DFT results

We ran LDA on ordered Al0.5Ga0.5P (11-20) (P3m1, #156) (9.7 Å slab) and found that its ionization potential is 5.80 eV. When the (0001) surface of GaAlO3 (R-3) (4.4 Å film) is calculated with HSE06@PBE, the calculated VBM–CBM gap is 4.56 eV. In the lab, GaAlO3 (alloy, R-3c) shows a band gap of 6.45 eV (film, XPS energy-loss onset). When HgZn3Se4 (Cm) is calculated with PBEsol, the V/N is 23.9 Å3/atom. We ran PET-MAD-S 1.6 (machine-learned potential) on the neutral Al_Ga defect (site 2 of 4) in Ga2AlAs3 (P3m1, #156) (36-atom supercell, referenced to the pure elements) and found that its E_form is -0.34 eV. When the neutral Ba_i defect in β-BaFe2S4 (supercell size: 28 atoms) is calculated with PBE, the net magnetic moment of the simulation cell (spin only) is 0.004 μ_B and the maximum site-projected spin moment is 2.498 μ_B. When a neutral S vacancy (site 1 of 4) in MgZn3S4 (P3m1) (32-atom cell) is calculated with PBEsol, the mean outward displacement of first-shell atoms from the defect site is -0.206 Å and the max. displacement of host atoms is 0.640 Å. When SrPb3 (Pm-3m, #221) is calculated with PBE+D3(BJ), the V/N is 31.5 Å3/atom. Experimentally, SrPb3 (P4/mmm) has a volume of 30.84 Å³/atom (diffraction). We ran HSE06@PBE on the (11-20) surface of LiNbS3 (R3c) (12.6 Å film) and found that its electron affinity is 4.74 eV. When Pb2Ti2O5S (Amm2) is calculated with PW91 (remark: doubtful), the harmonic mean of the directional hole effective masses is 0.972 m₀. We ran LDA on SnSi3C2Ge2 (Pm) and found that its average DOS within approximately ±0.4 eV of the Fermi level is 0.067 states/eV per atom. We ran PBEsol on InGaAl2P4 (P3m1) and found that its unit cell dimension a is 3.921 Å and its unit-cell edge length c is 12.94 Å. When the Fe_Pd defect (next to 3 Au, 2 In, 3 Pd and 3 Sn) in Pd2AuInSn (P3m1, #156) (1/12 substitution) is calculated with WC, the average DOS within approximately ±0.4 eV of the Fermi level is 0.470 states/eV per atom, the spin polarization ratio near the Fermi energy is -12.75 % and the maximum site-projected spin moment is 2.378 μ_B. We ran PW91 on In4PSbAs2 (Pmm2) (remark: doubtful: it includes the strain energy of another functional's geometry) and found that its energy relative to the composition-weighted average of In4PSb3 and In4PAs3 in their Pmm2 forms is 6.212 meV/atom. When TaTi3O8 (Pmmm, #47) is calculated with PBEsol, the V/N is 10.7 Å3/atom. When a two-dimensional (2D) nanosheet of 2H-WTe2 (1-layer-thick film) is calculated with HSE06@PBE, the calculated minimum vertical band gap is 1.513 eV. When Na2LiN3O6 (010) (Imm2, #44) (15.4 Å slab) is calculated with PBE+D4, the ionization potential is 5.03 eV. We ran HSE06@PBE on the K_Ag defect in AgAuF4 (Fmmm, #69) (1/4 substitution) and found that its calculated HOMO-LUMO gap is 3.210 eV. We ran PBE+D3(BJ) on a two-dimensional (2D) nanosheet of WSTe (R3m, #160) (2 ML) (remark: doubtful) and found that its electron affinity is 3.02 eV. We ran r²SCAN on the N_O defect (6-fold site) in tetragonal SrRuO3 (I4/mcm, #140) (4.17% N doping) and found that its unit cell dimension a is 5.555 Å, its unit-cell edge length c is 7.901 Å, its average distance from the dopant site to its 2 nearest neighbors is 1.782 Å and its relative change in mean atomic volume is 0.019 %. We ran r²SCAN on Na2BaCdSb2 (Pmc21, #26) and found that its elastic Debye temperature θ_D is 182.9 K. When MnPd4Zn (010) (P21/m, #11) (6.2 Å slab) is calculated with r²SCAN (remark: not the ground state), the work function is 4.61 eV. When the Zn_In defect in InGa2AlO6 (R3, #146) (1/4 substitution) is calculated with LDA (remark: doubtful), the net magnetic moment of the simulation cell (spin only) is 1 μ_B. When Ga4Al2P3As3 (Cm, #8) is calculated with PBE, the harmonic mean of the directional hole effective masses is 0.221 m₀. When TaSi4C5 (P3m1, #156) is calculated with PBE, the average DOS within approximately ±0.4 eV of the Fermi level is 0.220 states/eV per atom.